Q: What does r2SCAN+D4 give for rutile-type chromium dioxide?
A: The lattice parameter a is 4.390 Å and the length of lattice vector c is 2.907 Å.
Experimentally, it has a = 4.423, c = 2.917 Å (rutile, diffraction).

Task: estimate the r2SCAN result for VCl₃ (vanadium(III) chloride) in #148.
Answer: lattice parameter a 6.140 Å and length of lattice vector c 18.158 Å
Experiment gives it a = 6.045 Å (FeCl3 type, X-ray powder diffraction).

Task: estimate the revTPSS result for spinel CoCr2O4 in Fd-3m.
Answer: ΔHf -1.7 eV atom⁻¹
Experiment gives it a formation enthalpy of -1430 kJ/mol, or -2.12 eV/atom (298 K, thermochemical tables).

Q: What does PBE+D3 give for Ba₃V₄O₁₃ in #15?
A: The lattice parameter a is 15.903 Å, the b-axis length is 8.884 Å, the length of lattice vector c is 10.253 Å and the β is 111.00 deg.
In experiments on it, a = 16.107, b = 8.949, c = 10.171 Å (powder XRD, on the paper's own axes).